DFT results

formula; symmetry; case; method; result; experiment
In2GeTe4; I-4m2; -; r²SCAN; volume 30.6 Å^3/atom; -
GdIn4; P21/m; -; r²SCAN; net magnetic moment μ 1.46 μ_B/atom; -
Sc4BP2; I4/mmm; -; GGA-PBEsol; theoretical bandgap 0.00 eV; -
Cd2Zn2Hg2S3Se3; P1, triclinic; P1 ordering, 50% unlike pairs; Stillinger-Weber (force field); volume 24.6 Å^3/atom; -
CdI2-type HfS2; -; [0001] axis strained uniaxially by +2%; TASK; theoretical bandgap 2.08 eV; unstrained HfS2 (1T octahedral layered, P-3m1): band gap = 1.96 eV
RbRuF6; R-3m, rhombohedral; -; LAK; net magnetic moment μ 0.38 μ_B/atom; -
Sr4Ti3O10; I4/mmm; at 6 GPa; r²SCAN; hole effective mass m_h* harmonically averaged over directions 1.455 m0; -
C26H12Br4GaS14; P21/m; -; rVV10; density of states N(E) averaged over approximately E_F ± 0.4 eV 0.056 states/eV per atom; -